Formula	Symmetry	Case	Method	Remark	Result	expt.
Mn3FeSi4	R3	neutral Fe-on-Si antisite (next to 1 Fe, 6 Mn and 6 Si), 32-atom cell	LDA	-	electronic density of states near the Fermi level (within about 0.4 eV) 1.026 states/eV per atom; spin polarization around the Fermi energy -6.13 %; total spin moment per cell 9.598 μB; maximum local spin moment 1.774 μB	-
KGeTe3	P-1	-	r2SCAN+rVV10	-	mean atomic volume 35 Å3/atom	-
tetragonal Ba2PdZn3Ga4	P-4m2, No. 115	neutral missing gallium atom (site 2 of 3), 30-atom cell	r²SCAN	-	electronic density of states near the Fermi level (within about 0.4 eV) 0.470 states/eV per atom	-
tetragonal cadmium silicon phosphide	I-42d, No. 122	-	HSE	-	calculated width of the largest electronic gap close to EF 2.009 eV; calculated energy gap between occupied and unoccupied states 2.009 eV	band gap = 2.2 eV
orthorhombic YLu2Sc3Pd6	Immm, No. 71	-	r²SCAN	-	B0 112 GPa	-
orthorhombic Fe5PtPdNi3 (010) surface	Amm2, No. 38	5.4 Å film	r²SCAN	doubtful	spin polarization around the Fermi energy -70.97 %	-
orthorhombic Sc4AgAl3	Pmmm, No. 47	neutral missing scandium atom (next to 2 Ag and 6 Al), 32-atom cell, from the pure elements	r²SCAN	-	defect formation enthalpy ΔHf 1.5 eV	-
RuRh5Al6	Immm	-	PET-OMat-S (machine-learned potential)	without LO-TO splitting	highest optical phonon frequency at Γ 356 cm^-1	-
hexagonal LuAgSn (11-20) surface	P6_3mc, No. 186	9.2 Å film	SOGGA	doubtful: it includes the strain energy of another functional's geometry	specific surface energy 1.4 J/m^2	-
trigonal FrK2H3 (11-20) surface	P-3m1, No. 164	6.2 Å film	HSE	-	VBM depth below vacuum 3.7 eV	-
Nb3Mo2Ru	Cmmm	(010) surface, 6.7 Å film	r²SCAN	-	specific surface energy 2.7 J/m^2	-
NaLi4NBr2	R-3m	-	MACE-MPA-0 (machine-learned potential)	-	C44 24.26 GPa; νH 0.222; vL (polycrystal) 4.959 km/s; polycrystalline shear wave velocity 2.963 km/s; Debye temperature ΘD from the average sound velocity 382.2 K	-